Mg3ZnO4 (P4/mmm) / SevenNet-l3i5 (machine-learned potential) / volume: 10 Å³ per atom
As1 Hg2 I1 (R3m, rhombohedral), (0001) in-plane biaxial strain of +1.6% / PET-MAD-S 1.6 (machine-learned potential) / volume: 35 Å³ per atom
Fe1 Ga1 O3 (Pm3̄m, cubic) / SevenNet-0 (machine-learned potential) / volume: 11 Å³ per atom
Hg5S2Se2Te (Imm2) / DFT (LDA) / volume: 28 Å³ per atom
bismuth monotelluride (Fm3̄m, cubic) / AM05 / volume: 33 Å³ per atom [experiment: volume = 33.85 Å³/atom (diffraction)]
Al1 O4 Rb1 Si1 (P6₃, hexagonal) / PET-OMAD-S+D3(BJ) (machine-learned potential) / volume: 15 Å³ per atom
Mo3IrCuAl3 (P3m1), -2% biaxial strain in the (0001) plane / DFT-PBEsol / volume: 15 Å³ per atom
silicon carbide (P6₃/mmc, hexagonal) / GFN1-xTB (tight binding) / volume: 15 Å³ per atom [experiment: SiC (R3m): volume = 10.33 Å³/atom (diffraction)]
Cu3Al (Pmmn), -3% biaxial strain in the (001) plane / DFT-r2SCAN / volume: 12 Å³ per atom
Au1 In1 La1 (P6̄2m, hexagonal) / DFT-PBE / volume: 26 Å³ per atom [experiment: volume = 24.79 Å³/atom (diffraction)]
cobalt chromite (Fd3̄m, cubic) / rigid-ion Morse (force field) / volume: 11 Å³ per atom [experiment: volume = 10.34 Å³/atom (diffraction)]
Al1 As2 Ga3 P2 (Cm, monoclinic), +0.75% uniaxial strain parallel to [001] / PBE+D3(BJ) / volume: 22 Å³ per atom